{"compound": "GaRbO2", "space_group": "Pbca", "system": "N_O center", "method": "r²SCAN", "room-temperature width of the acceptor's emission band [eV]": 0.58}
{"compound": "SnSb2Te4", "space_group": "R-3m", "measured": "density 6.493 g/cm³ (trigonal, calculated from lattice parameters)", "method": "r²SCAN", "density [g/cm³]": 6.15, "energy above competing phases [meV/atom]": 1, "cohesive energy [eV/atom]": 2.66}
{"compound": "BiSr2LiSe", "space_group": "P4/nmm", "method": "r²SCAN", "density [g/cm³]": 5.15, "energy above competing phases [meV/atom]": 43, "cohesive energy [eV/atom]": 3.51}
{"compound": "Pt4Y3", "space_group": "R-3", "system": "He_i center", "method": "MS2", "remark": "in a cell of 14 atoms", "binding energy of one added He atom [eV]": -2.10, "volume that one added He atom takes up [Å³]": 7.3}
{"compound": "(0001) Ga2Zr3N2 surface", "space_group": "R-3m", "system": "sites: 2", "method": "the study of adsorption in the RPA (on RPBE's orbitals and structures)", "energy of CO on one atom less that at its best other site, in the RPA [eV]": -0.14}
{"compound": "SnSO8Se", "space_group": "P-3", "method": "r²SCAN+rVV10", "electrons' distance to the next band at their edge [eV]": 0.63, "holes' least distance to the next band, among the states near their edge [eV]": 0.00, "hole mass in the lightest direction [mₑ]": 11.93, "hole mass in the heaviest direction [mₑ]": 16.5, "distance from the holes' edge to the other spin's [eV]": 0.00, "holes' distance to the next band at their edge [eV]": 0.17}
{"compound": "Tl2SnB6O12", "space_group": "R-3", "method": "HSE06", "calculated band gap [eV]": 5.84}
{"compound": "SnZr3C2Sb", "space_group": "P2_1/m", "method": "r²SCAN", "energy of formation [eV per atom]": -0.75}
{"compound": "Zr2Ti3Si4", "space_group": "P41212", "method": "r²SCAN", "energy of formation [eV per atom]": -0.96}
{"compound": "Y2NF3", "space_group": "I-42d", "method": "an estimate of Ce³⁺'s light (r²SCAN+U ΔSCF and a learned potential's force constants, scaled to measurement)", "estimated energy of Ce³⁺'s 5d-4f emission [eV]": 2.95}
{"compound": "Hf7PbO15", "space_group": "P2_1", "method": "r²SCAN", "density [g/cm³]": 10.01, "energy above competing phases [meV/atom]": 38, "cohesive energy [eV/atom]": 7.45}
{"compound": "TaReO6", "space_group": "P4/n", "method": "r²SCAN+rVV10", "density [g/cm³]": 7.16, "energy above competing phases [meV/atom]": 13, "cohesive energy [eV/atom]": 6.46}
{"compound": "(10-10) OsRe3Sc2 surface", "space_group": "P6_3/mmc", "method": "r²SCAN", "surface energy [J/m²]": 2.58}
{"compound": "(101) OsNbTi4 surface", "space_group": "C2/m", "method": "r²SCAN", "work function [eV]": 3.65}
{"compound": "AgKS", "space_group": "Cmcm", "method": "r²SCAN+rVV10", "density [g/cm³]": 3.85, "energy above competing phases [meV/atom]": 7, "cohesive energy [eV/atom]": 3.17}
{"compound": "HoTlTe2", "space_group": "R-3m", "method": "r²SCAN+rVV10", "volume [Å³ per atom]": 33.7}
{"compound": "Ga3Si4S3", "space_group": "P-3m1", "method": "r²SCAN+rVV10", "bulk modulus [GPa]": 45}
{"compound": "V2BiTe3I", "space_group": "P3m1", "method": "the RPA on parting layers (on PBEsol's orbitals, with r²SCAN+D4's spacing and relaxation)", "exfoliation energy by the RPA [meV/Å²]": 12.4}
{"compound": "(111) Pt5LuSi surface", "space_group": "P4/mmm", "method": "r²SCAN", "surface energy [J/m²]": 1.99}
{"compound": "Hf2PtSr3O9", "space_group": "Cmcm", "method": "r²SCAN", "calculated band gap [eV]": 1.36}
{"compound": "Co8Ta5Ti3Li3Si8", "space_group": "Amm2", "method": "r²SCAN", "density [g/cm³]": 8.19, "energy above competing phases [meV/atom]": 46, "cohesive energy [eV/atom]": 5.54}
{"compound": "BeRbCsSiTe4", "space_group": "C2", "system": "Li_Be center", "method": "r²SCAN+rVV10, against HSE06's band edges", "defect's acceptor level, above the valence-band top [eV]": 0.51, "defect's deepest level, from the nearer band edge [eV]": 0.51}
{"compound": "tin monosulfide (SnS)", "space_group": "P2_1/m", "measured": "SnS (alpha-SnS, orthorhombic Pnma): smallest direct gap 1.3 eV (single crystal, 300 K, spectroscopic ellipsometry); SnS (herzenbergite, Pnma): density 5.197 g/cm³ (calculated from X-ray cell); SnS (orthorhombic, Pnma): band gap 1.08 eV (single crystal, 300 K, indirect, optical absorption)", "method": "HSE06+D3", "calculated least direct gap [eV]": 1.04, "calculated band gap with spin-orbit coupling [eV]": 0.30, "density [g/cm³]": 5.51, "energy above competing phases [meV/atom]": 14}
{"compound": "CoFe2B3", "space_group": "P-1", "method": "r²SCAN", "density [g/cm³]": 7.07, "energy above competing phases [meV/atom]": 32, "cohesive energy [eV/atom]": 5.66, "states at Fermi level [per eV per atom]": 0.50}
{"compound": "beta-aluminum titanate", "space_group": "Cmcm", "measured": "density 3.73 g/cm³ (theoretical (X-ray) density)", "method": "HSE06", "calculated least direct gap [eV]": 5.10, "density [g/cm³]": 3.74, "energy above competing phases [meV/atom]": 18}
{"compound": "(010) AuPd4Ac surface", "space_group": "Cmmm", "method": "RPBE", "adsorption energy of H by RPBE [eV]": -0.35, "adsorption energy of OH by RPBE [eV]": -1.30, "adsorption energy of H less that of OH by RPBE [eV]": 0.94}
{"compound": "ZnTi2O10As2", "space_group": "P2_1/c", "method": "r²SCAN+rVV10", "net moment [μB per atom]": 0.00}
{"compound": "Bi2Ga6Rh8Ba", "space_group": "P4/nmm", "method": "r²SCAN", "calculated band gap [eV]": 0.00}
{"compound": "Ga2Tl2Se3S", "space_group": "C2/c", "method": "DD-r²SCANH with spin-orbit coupling", "calculated band gap [eV]": 2.26}
{"compound": "MgBa2Li2Cs2F10", "space_group": "I4/mmm", "method": "HSE06", "calculated least direct gap [eV]": 7.97}
{"compound": "BiBO3", "space_group": "P21/c", "method": "r²SCAN", "net moment [μB per atom]": 0.00}
{"compound": "PaLaO4", "space_group": "Fd-3m", "method": "r²SCAN", "bulk modulus [GPa]": 190}